Simulation summary

When AlMn2B2 MAB phase in Cmmm is calculated with PBEsol, the net moment is 0.1 μB per atom.
When Ga6Al2As7Sb in Pmm2 is calculated with r²SCAN, the computed widest gap near the Fermi level is 1.012 eV and the computed gap between filled and empty levels is 1.012 eV.
When a Br-on-Se substitution in Ag2BaSiSe2Te2 in Fmm2 (sublattice concentration 1/8) is calculated with r2SCAN+D4 (remark: doubtful), the substitution energy is 0.6 eV.
When a Rh-on-Si substitution (4-fold site) in spinel Si3N4 (16.7% Rh substitution) is calculated with LDA (remark: doubtful), the net spin moment of the cell is 0.059 μB and the largest spin moment on one atom is 0.045 μB.
When AlRu2W in P4/mmm is calculated with PBEsol, the lowest optical phonon at the zone centre (negative if imaginary) is 173.9 cm⁻¹.
We ran PBEsol on a Co-on-Pt substitution in Ni2PdPt2Fe5 in P4/mmm (12.5% Co substitution) and found that its density of states within about 0.4 eV of the Fermi level is 0.855 states/eV per atom, its spin polarisation near the Fermi level is -42.24 %, its net spin moment of the cell is 65.13 μB and its largest spin moment on one atom is 2.798 μB.
When a (0 1 0) slab of Y6N5F in C2/m (10.3 Å thick) is calculated with r2SCAN+SOC, the surface energy is 2.5 J/m².
When the (10-10) surface of PbCdSe2 in P63mc (3.7 Å film) is calculated with rev-vdW-DF2, the electron affinity is 4.1 eV.
We ran MACE-MPA-0 (machine-learned potential) on a neutral vanadium vacancy (8-fold site) in V7Ta3Ge6 in P-62m (32-atom simulation cell, with respect to the elemental phases) and found that its defect formation energy is 1.3 eV.
We ran HSE06 on Nb substituting for Zn in chalcopyrite ZnGeP2 in I-42d (1 in 8) (remark: doubtful: it includes the strain energy of another functional's geometry) and found that its substitution energy is 1.7 eV.
We ran r²SCAN on Nb4Sr5O15 in P-3m1 and found that its volume is 13 Å³ per atom. Measurements on Nb4Sr5O15 (P-3c1) find a volume of 13.30 Å³/atom (293 K, diffraction).
When Zn3Ni2Rh in P4/mmm is calculated with r²SCAN, the density of states within about 0.2 eV of the Fermi level is 0.331 states/eV per atom.